Simulation summary

* SrBi2S6 [P-31m, no. 162]: PBEsol+D3(BJ) average DOS within approximately ±0.2 eV of the Fermi level 0.342 states/eV per atom
* ZnGa2SnN4 [I-4, no. 82]: PET-OMAD-S (machine-learned potential) wavenumber of the lowest-lying optical phonon at the Brillouin zone centre (negative if imaginary) 151.5 cm-1
* delta-WN [P-6m2, no. 187], +1% biaxial strain parallel to (10-10): DFT-r2SCAN average DOS within approximately ±0.2 eV of the Fermi level 0.506 states/eV per atom, mean Fermi velocity ⟨vF⟩ 7.237 10⁵ m/s, E_strain 5.139 meV/atom, average of the two in-plane principal stresses (tension taken as positive) 7.963 GPa
* Mg4CuAg3Al4 [P2/m, no. 10]: r2SCAN+rVV10 volume 17.3 A^3/atom
* Ca2HgO3 [R-3m, no. 166]: DFT-HSE06 volume 16.0 A^3/atom
* NbCu3 [I4/mmm]: DFT-r2SCAN crystal density 8.972 g/cc, mean nearest-neighbor separation 2.573 Å, a-axis length 4.203 Å, c 5.942 Å, ⟨dNN⟩ (Cu site, 12-fold coordination) 2.706 Å
* Lu3Zr [Pm-3m]: DFT-r2SCAN (remark: doubtful) electrical resistivity at 300 K 110.8 μΩ cm
* CdHgZn2TeSe3 [Cm, no. 8]: DFT-r2SCAN ΔHf -0.60 eV atom⁻¹
* KInSe [Cmcm, no. 63]: DFT-r2SCAN wavenumber of the lowest-lying optical phonon at the Brillouin zone centre (negative if imaginary) -38.90 cm-1
* B1 ScSe, -2% biaxial strain parallel to (001): DFT-r2SCAN volume 19.6 A^3/atom; vs expt.: unstrained ScSe (Fm-3m): volume 20.09 Å³/atom (diffraction)
* HfTaPd10 [C2/m]: PET-MAD-S 1.6 (machine-learned potential) VRH shear modulus G 66.14 GPa, VRH Young's modulus 174.5 GPa, highest zone-center phonon frequency of the computed cell 210.9 cm-1, mixing enthalpy with respect to Cmmm TaPd5 and Cmmm HfPd5 -3.788 meV/atom, ν (Hill average) 0.319, longitudinal wave velocity of the polycrystalline aggregate 4.417 km/s
* HfNi2Si2 [I4/mmm, no. 139]: HSE12s (remark: without LO-TO splitting) highest phonon wavenumber at q = 0 (without LO–TO splitting) 499 cm-1